According to rigid-ion Morse (force field), MgO₂Zn (Cm, no. 8) (uniaxial strain ε = -2% along [100]) has a cell volume per atom of 11.8 A^3/atom.
At the SevenNet-l3i5 (machine-learned potential) level, HfKLaO₆Ti (F4̄3m, no. 216) (at 12 GPa) shows a cell volume per atom of 12.3 A^3/atom.
At the PBE level, O₆SnSr₂Zr (C2/m, no. 12) shows a cell volume per atom of 13.9 A^3/atom.
At the PBEsol level, B₂SiV₅ (I4/mcm, no. 140) shows a cell volume per atom of 10.9 A^3/atom. In the lab, it shows a volume of 11.38 Å³/atom (diffraction).
According to PET-OMAD-S (machine-learned potential), HfZr2O6 (C2) (-2% uniaxial strain along [001]) has a cell volume per atom of 24.7 A^3/atom.
According to MACE-MPA-0+D3(BJ) (machine-learned potential), HfO₈Ti₂Zr (I4̄, no. 82) has a cell volume per atom of 10.8 A^3/atom.
According to PET-OMAD-S (machine-learned potential), paraelectric LiNbO3 (R-3c) has a cell volume per atom of 10.6 A^3/atom. Experiment gives it a volume of 10.29 Å³/atom (diffraction).
According to PET-OMat-S (machine-learned potential), CdZn2S2Te (P3m1) (-0.5% biaxial strain in the (11-20) plane) has a cell volume per atom of 24.9 A^3/atom.
At the PBE+D3(BJ) level, AlB₃N₄ (Pmm2, no. 25) (at 4.5 GPa) shows a cell volume per atom of 9.0 A^3/atom.
At the PBEsol level, MnTe (Cmcm, no. 63) (uniaxial strain ε = -1.2% along [010]) shows a cell volume per atom of 20.7 A^3/atom. Experimentally, unstrained MnTe (P63/mmc) has a volume of 24.89 Å³/atom (diffraction).
At the LDA level, AlSn (P3m1, no. 156) shows a cell volume per atom of 21.5 A^3/atom.
At the PBE level, Ga3Al2N2Sb3 (R3m) shows a cell volume per atom of 21.0 A^3/atom.